* ZrScInC in P-6m2: PBEsol volume per atom 18 Å³ per atom
* MnTa in Pmmn: PBEsol (remark: not the ground state) volume per atom 15 Å³ per atom
* Sr3ReH7 in P6_3/mmc, +3% [0001] uniaxial strain: PBEsol volume per atom 15 Å³ per atom
* Ta2W in Fmmm, +0.75% [100] uniaxial strain: PET-OMAD-S (machine-learned potential) volume per atom 17 Å³ per atom
* W2MoGe3Si3 in I4mm: PBEsol volume per atom 14 Å³ per atom
* Mg5Cd3S8 in P222: PBEsol volume per atom 23 Å³ per atom
* RuCoNiSi6 in Imm2: PET-OMat-S (machine-learned potential) volume per atom 14 Å³ per atom
* In2Ga5As7 in P1, -2.4% biaxial strain in the (100) plane: PET-MAD-S 1.6 (machine-learned potential) volume per atom 24 Å³ per atom
* MgSiO3 in Imm2, started as Imm2: MS2 volume per atom 9 Å³ per atom [lab value: MgSiO3 (Pbca): volume = 10.39 Å³/atom (diffraction)]
* CoPt in Pm-3m, at 4 GPa: PET-OMat-S (machine-learned potential) volume per atom 13 Å³ per atom [lab value: CoPt (P4/mmm) at ambient pressure: volume = 13.34 Å³/atom (diffraction)]
* SnGeTeSe in P1: PET-OMAD-S (machine-learned potential) volume per atom 27 Å³ per atom
* HfZrNb2O8 in Pmm2, +0.75% biaxial strain in the (001) plane: PBE volume per atom 11 Å³ per atom
* Li3Cd in Fm-3m: PBE volume per atom 18 Å³ per atom
* Ni: PBE volume per atom 11 Å³ per atom [lab value: volume = 10.94 Å³/atom (diffraction)]
* BAs in P6_3/mmc, (0001) plane strained biaxially by +1.5%: rev-vdW-DF2 volume per atom 19 Å³ per atom [lab value: unstrained BAs (F-43m): volume = 13.63 Å³/atom (diffraction)]
* Hf4ZrN5 in R-3m, (0001) plane strained biaxially by -1%: PBE volume per atom 12 Å³ per atom
* MgSc2GeO6 in P2_1/c: r²SCAN volume per atom 10 Å³ per atom
* CaCdAsI in P-6m2: PBE volume per atom 36 Å³ per atom
* β-InSe in P6_3/mmc: PET-MAD-S 1.6+D3(BJ) (machine-learned potential) volume per atom 29 Å³ per atom
* NiAgCu2In2 in P-6m2, at 3 GPa: PBE volume per atom 16 Å³ per atom
* W2MoO9 in P-3m1: PBEsol volume per atom 14 Å³ per atom
* RbPt2S3 in R-3m: PBEsol volume per atom 24 Å³ per atom
* Cs2Pb2Cl3I3 in P-4m2: PET-MAD-S 1.6 (machine-learned potential) volume per atom 44 Å³ per atom
* Sn3Si2GeSe12 in P2, at 2.5 GPa: PBE volume per atom 27 Å³ per atom
* PbScO3 in Pm-3m: PBE volume per atom 14 Å³ per atom
* AsAl2BN4 in Cm, at 2 GPa: PBEsol volume per atom 9 Å³ per atom
* MoFe in Cmmm: PBEsol volume per atom 13 Å³ per atom
* Li2HfWO6 in R3: PBE volume per atom 11 Å³ per atom
* Mn6AuGaC2 in P4/mmm, (100) plane strained biaxially by +0.5%: PBE volume per atom 12 Å³ per atom
* AgInNb2O7 in I-4m2, at 2.5 GPa: PET-MAD-S 1.6+D3(BJ) (machine-learned potential) volume per atom 14 Å³ per atom
* Co2NiCu in I4/mmm: EAM (force field) volume per atom 11 Å³ per atom
* Ta3NbO10 in Amm2, (001) plane strained biaxially by -1.6%: SevenNet-l3i5 (machine-learned potential) volume per atom 18 Å³ per atom